DFT results

PBEsol predicts that Nb6Co7 mu phase has a density of electronic states g(E) within roughly 0.4 eV on either side of the Fermi level of 1.265 states/eV per atom, a spin polarization around the Fermi energy of -2.76 % and a largest local magnetic moment (spin contribution) of 0.679 μB.

PBEsol predicts that La2Ti2O5Se2 [I4/mmm] (on the lattice of La2Hf2O5Se2) has a theoretical band gap Eg of 0.24 eV.

PET-OMat-S (machine-learned potential) predicts that CoIn3Sb3 [Fmm2, no. 42] has a formation energy per atom of 0.19 eV atom⁻¹.

HSE06 gives ScHfNO2 [I212121, no. 24] a theoretical band gap Eg of 3.55 eV.

HSE06 gives Pb6S2SeTe3 [C2/m] a theoretical lowest direct bandgap of 1.037 eV.

r²SCAN+D3(BJ) predicts that CuAl8 [I4/mmm] has a theoretical band gap Eg of 0.00 eV.

HSE06+D3(BJ) predicts that C28H30O2S2 [P-1, no. 2] has a theoretical lowest direct bandgap of 1.549 eV.

HSE06+D3 gives C5H8O3 [C2/c] a unit-cell edge length a of 11.24 angstrom, a lattice parameter b of 6.791 angstrom, a unit cell dimension c of 7.273 angstrom, a calculated density of 1.415 g/cm^3, an average nearest-neighbour interatomic distance of 1.134 angstrom and a conventional unit-cell parameter β of 101.0 °. Experimentally, it has a = 11.321, b = 6.851, c = 7.316 Å (single crystal, 100 K, single-crystal diffraction, on the paper's own axes).

PBEsol predicts that Be2HgZn2Se5 [R3m, no. 160] has a CBM effective mass of 0.11 m₀.

BLYP predicts that TaIr2 [Fd-3m, no. 227] has a density of electronic states g(E) within roughly 0.2 eV on either side of the Fermi level of 1.212 states/eV per atom.

PET-OMat-S (machine-learned potential) gives SrCoPdO6 [P312, no. 149] a wavenumber of the lowest-lying optical phonon at the Brillouin zone centre (negative if imaginary) of 111.1 1/cm.

DD-PBE0 predicts that KB2AsO6 [R-3, no. 148] (same cell size and shape as KB2SbO6) has a theoretical band gap Eg of 6.45 eV.

r²SCAN predicts that TiCu2Al [Fm-3m] (+2.4% biaxial strain in the (111) plane, other dimensions held) has an average nearest-neighbour interatomic distance of 2.585 angstrom, a minimum first-shell distance around Ti of 2.603 angstrom and a largest Ti–ligand distance in the first coordination shell of 2.642 angstrom.

optB88-vdW predicts that ordered Sn0.5Ge0.5Se [Fd-3m, no. 227] (remark: doubtful: it includes the strain energy of another functional's geometry) has a formation energy per atom of -0.38 eV atom⁻¹.

HSEsol predicts that PbTaNO2 [P4/mmm, no. 123] has a theoretical lowest direct bandgap of 1.201 eV.

RPA@r²SCAN predicts that PoCl2 [P4/mmm, no. 123] (starting symmetry: Pmmm) has a relative energy vs. the P4/mmm polymorph of 0.72 meV atom⁻¹.

TASK gives Mg2PdCu3 [R-3m, no. 166] (same cell size and shape as Mg2NiCu3) a density of electronic states g(E) within roughly 0.2 eV on either side of the Fermi level of 0.287 states/eV per atom.

MS-PBEl gives AsBi3Se2Te4 [Imm2, no. 44] a theoretical band gap Eg of 0.00 eV.

DD-r²SCANH gives CsRhSe2 [R-3m, no. 166] a theoretical lowest direct bandgap of 1.704 eV.

WC gives Cd2Zn2SSe3 [P3m1] a formation energy per atom of -0.62 eV atom⁻¹.

r²SCAN predicts that Ti3Ag3Au [Cmcm, no. 63] (Cmcm-ordered, unlike-pair fraction 56%) (remark: doubtful: it includes the strain energy of another functional's geometry) has a formation energy per atom of -0.13 eV atom⁻¹.

PBEsol gives LiBa2AgP2 [P-6m2] a formation energy per atom of -0.85 eV atom⁻¹.

HSE06+D3 predicts that Ga5H9 [I4mm, no. 107] (under 1 GPa pressure) has a theoretical lowest direct bandgap of 3.223 eV and a median of the optical transition energies of 6.192 eV.

r²SCAN predicts that GeSi5 [P-3m1, no. 164] has a unit-cell edge length a of 3.872 angstrom, a unit cell dimension c of 18.97 angstrom, a calculated density of 2.873 g/cm^3 and an average nearest-neighbour interatomic distance of 2.365 angstrom.